Computed values

compound & space group & system & theory & result & measured \\
\hline
Cr$_{2}$NiO$_{4}$ & No. 74 & - & PBE & electronic density of states near the Fermi level (within about 0.4 eV) 0.509 states/eV per atom; spin polarization around the Fermi energy -53.67 %; largest local spin magnetic moment μ$_{spin}$ 2.749 μB & Cr2NiO4 (Fddd): ordered moment = 1.83 μB (for Ni, 2 K, neutron powder diffraction) \\
NbSiC$_{2}$ & No. 156 & uniaxial strain ε = -1.5% along [1$\bar{1}$00] & PBE & electronic density of states near the Fermi level (within about 0.4 eV) 0.410 states/eV per atom & - \\
TaHfC$_{2}$ & No. 10 & uniaxial strain ε = +3.6% along [100] & PBE & electronic density of states near the Fermi level (within about 0.4 eV) 0.266 states/eV per atom; strain energy E$_{s}$ 20.87 meV atom⁻¹; uniaxial stress (tension positive) 15.74 GPa & - \\
MnS$_{2}$ & No. 62 & (001) plane strained biaxially by +0.8% & PBEsol & electronic density of states near the Fermi level (within about 0.4 eV) 0.464 states/eV per atom; largest local spin magnetic moment μ$_{spin}$ 2.132 μB; strain energy E$_{s}$ 0.940 meV atom⁻¹; mean in-plane stress σ$_{∥}$ (positive = tensile) 1.268 GPa & unstrained MnS2 (pyrite, Pa-3): ordered moment = 5 μB (for Mn) \\
NaLaCu10 & P6/mmm & on the lattice of NaLaPd10 & PBEsol & electronic density of states near the Fermi level (within about 0.4 eV) 0.434 states/eV per atom & - \\
SnHgEu$_{4}$S$_{6}$ & No. 164 & - & PBE & electronic density of states near the Fermi level (within about 0.4 eV) 1.046 states/eV per atom; spin polarization around the Fermi energy 76.61 %; largest local spin magnetic moment μ$_{spin}$ 6.711 μB & - \\
Zr$_{2}$SeTe$_{3}$ & No. 156 & uniaxial strain ε = -2.4% along [1$\bar{1}$00] & LDA & electronic density of states near the Fermi level (within about 0.4 eV) 0.457 states/eV per atom & - \\
NbTiSi$_{4}$ & No. 51 & (001) plane strained biaxially by -1.5% & LAK & electronic density of states near the Fermi level (within about 0.4 eV) 0.315 states/eV per atom & - \\
Ga$_{8}$CoLu$_{2}$ & No. 123 & - & r²SCAN & electronic density of states near the Fermi level (within about 0.4 eV) 0.315 states/eV per atom & - \\
Cu$_{2}$Zn$_{3}$O$_{4}$Cl$_{2}$ & No. 139 & - & LDA & electronic density of states near the Fermi level (within about 0.4 eV) 0.162 states/eV per atom & - \\
In2B4As3P3 & Amm2 & - & PBE+D3(BJ) & electronic density of states near the Fermi level (within about 0.4 eV) 0.326 states/eV per atom & - \\
H$_{3}$Cu$_{2}$O$_{3}$Br & No. 166 & - & LDA & electronic density of states near the Fermi level (within about 0.4 eV) 0.448 states/eV per atom & - \\